First-principles data

DFT-HSE06 predicts that beta-cristobalite SiO2 (space group I-42d) has a theoretical band gap of 7.71 eV. Experiment gives SiO2 (phase not stated) a band gap of 9.1 eV (298 K).
DFT-HSE06 gives ordered Zn₂BiI₀.₅Br₀.₅ (space group I-4) a theoretical band gap of 0.81 eV.
DD-r²SCANH+SOC predicts that Fr₂KSbH₂F₄ (space group I4/mmm) has a theoretical band gap of 4.01 eV.
r²SCANh gives PdP₂O₆ (space group Pmna) a theoretical band gap of 3.37 eV.
DFT-HSE06 predicts that Ge₃Si₁₁ (space group R3m) (+2.4% strain along [1-100], no Poisson relaxation) has a theoretical band gap of 1.01 eV.
DFT-HSE06 predicts that SrAl₂HfO₆ (space group R3) has a theoretical band gap of 6.49 eV.
DFT-HSE06 predicts that NaCrTiS4 (space group Cm) (at 5 GPa) has a theoretical band gap of 0.99 eV.
DFT-HSE06 gives Ta₂Si (space group P-3m1) (-3% biaxial strain parallel to (10-10)) a theoretical band gap of 0.00 eV. Measurements on unstrained Ta2Si (I4/mcm) find a band gap of 0 eV (metallic, no gap).
DFT-PBEsol predicts that MgBe2ZnS4 (space group P-42m) (+2% biaxial strain in the (001) plane) has a theoretical band gap of 3.04 eV.
SCAN+rVV10 gives B₂Ga₂Al₃As₇ (space group R3m) a theoretical band gap of 0.48 eV.
DFT-PBEsol predicts that ordered In₀.₅Al₀.₅Te (space group Cm) has a theoretical band gap of 0.00 eV.
r²SCAN+D3(BJ)-ATM gives brownmillerite Ba₂In₂O₅ (-1% biaxial strain parallel to (001)) a theoretical band gap of 1.47 eV. Experiment gives Ba2In2O5 (Ima2) an optical gap of 2.94 eV (at an unstated temperature, by diffuse reflectance spectroscopy, on a polycrystal).
DD-RSH-CAM predicts that LaLuNb2O8 (space group I-4) has a theoretical band gap of 6.97 eV.
DFT-HSE06 gives Sr₂CoAuP (space group P4/mmm) a theoretical band gap of 0.00 eV.
DFT-HSE06 gives Ag₂CdSiS₃Te (space group Cm) a theoretical band gap of 1.54 eV.
DFT-r2SCAN gives PdAuPtSn₂ (space group P3m1) (fixed PdAuNiSn₂ cell) a theoretical band gap of 0.00 eV.
WC predicts that Ni₃S (space group Cmcm) (+3% biaxial strain parallel to (001)) has a theoretical band gap of 0.00 eV.
r²SCAN+rVV10 gives ordered Mg₀.₂₅Hg₀.₇₅Te (space group Amm2) (fixed CdHg₃Te₄ cell) (remark: doubtful: the gap is so narrow that the bands may be crossed or inverted) a theoretical band gap of 0.05 eV.
DFT-HSE06 predicts that SrNiAuCd (space group R3m) (on the lattice of SrNiAuZn) has a theoretical band gap of 0.00 eV.
DFT (LDA) predicts that Ca₂SbPtN₂ (space group Pmmm) has a theoretical band gap of 0.00 eV.
DFT (LDA) gives BaSrO4 (space group Cmmm) (-0.5% biaxial strain in the (100) plane) a theoretical band gap of 2.21 eV.
DSH gives Ag₂HgGeS₄ (space group I-42m) a theoretical band gap of 1.58 eV.
DFT-HSE06 gives WNi6In (space group P4/mmm) a theoretical band gap of 0.00 eV.
M06-2X predicts that Al₆PAs₅ (space group P-4m2) (external pressure of 3 GPa) has a theoretical band gap of 3.99 eV.